crystal & space group & case & observed & method & volume per atom [Å³ per atom] \\
\hline
ZrTiZn$_2$Si$_4$ & P4mm, #99 & - & - & PET-OMAD-S (machine-learned potential) & 15 \\
Pb$_2$ZnSSe$_2$ & Imm2, #44 & - & - & DFT (LDA) & 23 \\
NaMgSb & F$\bar{4}$3m, #216 & - & NaMgSb (P4/nmm): volume 27.57 Å³/atom (diffraction) & rSCAN & 28 \\
AgAlSe2 & R-3m & - & AgAlSe2 (I-42d): volume 23.83 Å³/atom (diffraction) & DFT-HSE06 & 23 \\
MnSn & P2$_1$3, #198 & - & - & DFT-PBEsol & 16 \\
La$_2$AuNi$_2$ & Immm, #71 & - & - & DFT-HSE06 & 21 \\
RbK2NaBr4 & P2/m & -1.5% biaxial strain in the (001) plane & - & DFT-r2SCAN & 35 \\
Sr$_2$Mg$_3$O$_5$ & Immm, #71 & uniaxially strained by +1.6% along [001] & - & DFT-PBEsol & 13 \\
ZrMnFeP$_2$ & F222, #22 & - & - & DFT-r2SCAN & 13 \\
B2 RhIn & - & under biaxial strain of -2% in the (001) plane & unstrained RhIn (Pm-3m): volume 16.32 Å³/atom (diffraction) & BEEF-vdW & 17 \\
TiNiCuAl & F$\bar{4}$3m, #216 & at a pressure of 12 GPa & - & DFT-HSE06 & 12 \\
Zr$_3$B$_4$ & Immm, #71 & - & - & PET-OMAD-S (machine-learned potential) & 12 \\
CaF$_2$ & Fm$\bar{3}$m, #225 & under biaxial strain of +2% in the (110) plane & unstrained CaF2 (Fm-3m): volume 13.59 Å³/atom (298 K, diffraction) & DFT-r2SCAN & 14 \\
MgCdSi2As4 & I-4 & +2.4% uniaxial strain along [110] & - & DFT-r2SCAN & 24 \\
LaPb$_2$ & I4$_1$/amd, #141 & - & - & DFT-r2SCAN & 34 \\
CsPbBr3 & I4/mcm & - & CsPbBr3 (Pnma): volume 39.83 Å³/atom (diffraction) & optB88-vdW & 40 \\
In$_2$Al$_3$Sb$_5$ & I$\bar{4}$m2, #119 & at a pressure of 1 GPa & - & DFT-HSE06 & 31 \\
SrPdPt$_3$Ag & R3m, #160 & - & - & DFT-r2SCAN & 18 \\
Hf$_3$Rh$_3$Ni$_2$B & P$\bar{6}$2m, #189 & - & - & DFT-PBEsol & 14 \\
dolomite (CaMgC$_2$O$_6$) & - & uniaxially strained by +0.5% along [0001] & unstrained CaMgC2O6 (R-3): volume 10.67 Å³/atom (297 K, diffraction) & DFT-PBEsol & 11 \\
VGeO$_4$ & I$\bar{4}$, #82 & uniaxially strained by -3% along [001] & - & PET-OMat-S (machine-learned potential) & 19 \\
ZrS2 & R-3m & -3% biaxial strain in the (0001) plane & - & r2SCAN+D3(BJ) & 22 \\
K$_2$PdF$_3$Cl & Amm2, #38 & - & - & mBEEF & 20 \\
NbRuMo$_2$ & Imm2, #44 & - & - & DFT-PBEsol & 15 \\
BiSbIn2O6 & Pmn21 & -1% uniaxial strain along [001] & - & optB88-vdW & 14 \\
Au2Ag3 & C2/m & - & - & DFT-HSE06 & 18 \\
Al4N3P & P3m1 & - & - & r2SCAN+SOC & 12 \\
B20 PtAl & P2$_1$3, #198 & - & - & PET-OMat-S (machine-learned potential) & 15 \\
Sn$_2$GeSi$_5$ & P3m1, #156 & under biaxial strain of -1.6% in the (0001) plane & - & GFN1-xTB (tight binding) & 24 \\
LaScNi$_2$Sn$_2$ & P$\bar{3}$m1, #164 & - & - & DFT-r2SCAN & 21 \\
MnZn$_3$Te$_4$ & P$\bar{4}$2m, #111 & under biaxial strain of +1.6% in the (110) plane & - & DFT-r2SCAN & 30 \\
ScPtNiIn & I-4m2 & - & - & r2SCAN+rVV10 & 16 \\